Computed values

formula; space group; case; method; remark; result; lab value
rhombohedral ordered Ba0.5Sr0.5ZrO3; R3m; +2.25% equibiaxial strain in (0001); DFT (PBEsol); -; out-of-plane strain ε⊥ for the (0001) orientation -1.824 %; -
triclinic O8SiSn2Ti; P-1; -; DFT (PBEsol); -; effective mass of electrons 1.26 m₀; -
monoclinic AuCoNi2Si4; Pm; -2% equibiaxial strain in (001); DFT (PBEsol); -; cell volume per atom 12.6 Å³/atom; -
cubic AlInO3; Pm-3m; -; DFT (r2SCAN); -; cell volume per atom 9.9 Å³/atom; -
Li4OI2; -; sheet; DFT (LDA); -; electron affinity (EA) 1.93 eV; -
rhombohedral AlGaInO6Sc; R3; -; DFT (PBE); -; cell volume per atom 11.9 Å³/atom; -
trigonal ordered Ge0.75Si1.25C; P3m1; -; DFT (PBE); -; "unit cell dimension a 3.446 Å; c-axis length 17.45 Å; density 3.759 g/cc; average nearest-neighbor distance 2.010 Å; shortest center-to-vertex distance in the Si coordination polyhedron 1.882 Å; largest Si–ligand distance in the first coordination shell 2.369 Å"; -
TiVO4; -; sheet, -1.5% uniaxial strain in its plane, at right angles to a shortest lattice vector; DFT (PBE); -; work function φ 6.28 eV; -
Ge9Si; I-4m2; +0.75% shear strain between [100] and [001]; DFT (PBEsol); -; lowest zone-center optical phonon frequency (negative if imaginary) 61.08 cm-1; -
Rh; Fm-3m; -; GFN1-xTB (tight binding); -; "G_Hill 85.53 GPa; Hill-averaged Young's modulus 223.6 GPa; C11 297.8 GPa; C12 141.1 GPa; C44 90.70 GPa"; shear modulus 150 GPa (fcc), Young's modulus 380 GPa (fcc, sample of hardness 135 HB), C11 412.6 GPa (single crystal, 300 K), C12 194 GPa (fcc, 300 K), C44 184 GPa (single crystal)
PbIn2S2Te2; R3m; -; r²SCAN+rVV10; doubtful: it includes the strain energy of another functional's geometry; E_f -0.23 eV per atom; -
monoclinic Al7As2P4Sb; Cm; -; PBE+D3(BJ); -; computed energy band gap 0.73 eV; -
bridgmanite (MgSiO3); Pnma; +1.5% uniaxial strain along [100], other dimensions held; rigid-ion Morse (force field); -; "energy difference ΔE with respect to the unstrained lattice 2.705 meV atom⁻¹; uniaxial stress (+ tensile, − compressive) 6.531 GPa"; -
monoclinic ordered In0.5GaAl0.5S3; Cm; -; PBE+D3; -; computed direct band gap 1.219 eV; -
YCl; R-3m; on the lattice of ZrCl; PBE+D3(BJ); -; "D(EF) 1.169 states/eV per atom; average vF 1.673 10⁵ m/s"; -
trigonal GeHf; P-3m1; -; DFT (PBEsol); -; "density of states within about 0.2 eV of the Fermi energy 0.562 states/eV per atom; average vF 4.474 10⁵ m/s"; -
15R-silicon carbide; -; uniaxially strained by -0.5% along [0001]; DFT (PBEsol); -; cell volume per atom 10.3 Å³/atom; unstrained SiC (P3m1): volume 10.34 Å³/atom (diffraction)
Zr3TiO8; I-42m; +1% biaxial strain in the (001) plane; LAK; -; computed energy band gap 3.88 eV; -
cubic ordered K0.5Na0.5ZnF3; Fm-3m; -; DFT (PBE); -; lowest zone-center optical phonon frequency (negative if imaginary) -101.8 cm-1; -
monoclinic LuO7ScSi2; C2; -; SevenNet-l3i5 (machine-learned potential); -; compression modulus 153 GPa; -
SrCaO2; P-6m2; on the lattice of BaCaO2; DFT (PBEsol); -; "lowest zone-center optical phonon frequency (negative if imaginary) 108.7 cm-1; mean high-frequency relative permittivity 3.975"; -
monoclinic ordered Y3Sc0.5Ga0.5N4; C2/m; -; DFT (PBEsol); doubtful: it includes the strain energy of another functional's geometry; E_f -1.64 eV per atom; -
B2 thallium chloride; -; -; PBE+SOC; -; cell volume per atom 29.4 Å³/atom; volume 29.68 Å³/atom (diffraction)
tetragonal Cs2O12SrV4; P4/mmm; -; PBEsol0; -; computed energy band gap 4.84 eV; -